Simulation summary

CaCuScTe2Se [Cmcm, #63]; r2SCAN (remark: without LO-TO splitting); top zone-centre optical mode 237 cm-1
Sc4Rh7Ge6 [Im-3m, #229]; r2SCAN; square root of the per-axis mean-square displacement (MSD) of Sc at 298 K 0.091 Å; square root of the per-axis mean-square displacement (MSD) of Rh at 298 K 0.063 Å; square root of the per-axis mean-square displacement (MSD) of Ge at 298 K 0.068 Å
CaSn2O3 [Pnma, #62]; r²SCAN+rVV10; specific isochoric heat capacity cv at T = 298 K 0.387 kJ/(kg K)
α-hafnium tungstate; r2SCAN; largest phonon frequency in the Brillouin zone 1046 cm-1; average phonon frequency ⟨ω⟩ 379 cm-1; Debye temperature from the mean phonon frequency 727 K; largest phonon DOS gap 356 cm-1; E_ZPE 70.5 meV atom⁻¹; specific isochoric heat capacity cv at T = 298 K 0.303 kJ/(kg K)
GaTe (gallium telluride) [R3m, #160]; r²SCAN+rVV10; calculated direct gap Eg^dir 1.10 eV; calculated Eg (with SOC) 0.51 eV [lab value: GaTe (C2/m): band gap = 1.8 eV (0 K); GaTe (P63/mmc): smallest direct gap = 1.45 eV (film, optical transmission)]
ZnAl2SeS3 [P1, #1], CB electrons; HSE06+SOC; maximum S²σ/τ at 300 K for abs(S) ≥ 100 μV/K 5.3 ×10¹⁰ W/(m K² s); maximum S²σ/τ at 600 K for abs(S) ≥ 100 μV/K 27 ×10¹⁰ W/(m K² s)
Lu2TiO5 [Pnma, #62], at 600 K; r2SCAN; intragranular κ_lat along the a axis (grain size 100 nm) 2.2 W m-1 K-1; lattice contribution to the thermal conductivity along b within one grain of size 100 nm 3.7 W m-1 K-1; lattice thermal conductivity κL of an individual 100 nm crystallite along the c axis 2.5 W m-1 K-1
Zn2Si2AsP3 [C2, #5]; HSE06+SOC; intrinsic thermopower along the most conductive direction at 900 K -33 uV/K; intrinsic Seebeck coefficient along the second most conductive axis at 900 K -296 uV/K; Seebeck coefficient α without doping (third most conductive axis, T = 900 K) -75 uV/K
AuAlS2 [P6_3/mmc, #194], at 300 K; r2SCAN; ω at 50% κph accumulation (100 nm grains) 100 cm-1; ω at 90% κph accumulation (100 nm grains) 239 cm-1
chalcopyrite LiGaTe2 [I-42d], holes; HSE06+SOC; 300 K Seebeck coefficient when doped to 1e+18 carriers per cubic centimeter 396 uV/K; 300 K Seebeck coefficient when doped to 1e+19 carriers per cubic centimeter 216 uV/K; 300 K Seebeck coefficient when doped to 1e+20 carriers per cubic centimeter 105 uV/K; 300 K Seebeck coefficient when doped to 1e+21 carriers per cubic centimeter 38 uV/K
Ga4Sb3As [P-43m]; r²SCAN+rVV10; average self-force constant of Ga 134 N/m; average self-force constant of Sb 161 N/m; average self-force constant of As 152 N/m
defect chalcopyrite cadmium indium telluride, Te 3d5/2 XPS peak; HSE06; core-level-to-VBM binding energy difference 568.93 eV